CoAlCrS4 (space group P3m1) / r²SCAN+rVV10 / volume 18.6 Å³/atom
rutile MgF2 (space group P42/mnm) / r²SCAN / volume 10.8 Å³/atom; vs measured: volume = 10.87 Å³/atom (diffraction)
Ba3SiS (space group Pm-3m) / r²SCAN / volume 41.9 Å³/atom
Sc3RuC4 (space group Immm) / r²SCAN / volume 11.5 Å³/atom; vs measured: volume = 11.51 Å³/atom (293 K, diffraction)